DFT results

With DFT (PBEsol), we obtain for AgCs3F4 (space group Immm, orthorhombic) a volume per atom of 23.6 Å3/atom.
Calculations on Ga2Se3 (space group R-3c, rhombohedral) with DFT (PBEsol) yield a volume per atom of 21.2 Å3/atom. Experiment gives Ga2Se3 (Cc) a volume of 24.56 Å³/atom (diffraction).
Calculations on ordered Sc0.25In0.5Al0.25N (space group Cmmm, orthorhombic) (at 4.5 gigapascals) with r2SCAN meta-GGA yield a volume per atom of 11.1 Å3/atom.
Calculations on ZnPtLa2 (space group Amm2, orthorhombic) with HSE06 hybrid DFT yield a volume per atom of 26.8 Å3/atom.
Calculations on KRhF6 (space group R-3) (at 15 GPa) with r2SCAN meta-GGA yield a volume per atom of 10.9 Å3/atom.
Calculations on NaH (space group P63/mmc) with r2SCAN+D4 yield a volume per atom of 13.8 Å3/atom. In the lab, NaH (Fm-3m) shows a volume of 14.53 Å³/atom (diffraction).
Calculations on La2SbSe (space group C2/m) with HISS yield a volume per atom of 31.5 Å3/atom.
Calculations on GaSc3N (space group Pm-3m, cubic) with PET-OMat-S (machine-learned potential) yield a volume per atom of 16.9 Å3/atom.
With DFT (PBEsol), we obtain for In3AlSb2As2 (space group C2) a volume per atom of 29.7 Å3/atom.
Calculations on VYSe4 (space group I41/a, tetragonal) with HSE06 hybrid DFT yield a volume per atom of 24.9 Å3/atom.
Calculations on ordered NaInS1.5Te0.5 (space group C2, monoclinic) with r2SCAN meta-GGA yield a volume per atom of 28.9 Å3/atom.
With MACE-MPA-0 (machine-learned potential), we obtain for V6N (space group P-31m) a volume per atom of 12.5 Å3/atom.
Calculations on Al2InP2As (space group P3m1, trigonal) ((10-10) biaxial strain, ε = +1.5%) with GFN1-xTB (tight binding) yield a volume per atom of 23.5 Å3/atom.
With MACE-MPA-0 (machine-learned potential), we obtain for Ti2ScNaO6 (space group R3, rhombohedral) a volume per atom of 11.3 Å3/atom.
With r2SCAN meta-GGA, we obtain for VMoSi (space group P4/nmm, tetragonal) a volume per atom of 13.8 Å3/atom.
Calculations on AsF4 (space group P1, triclinic) (at 4.5 gigapascals) with r2SCAN+D3(BJ) yield a volume per atom of 11.7 Å3/atom.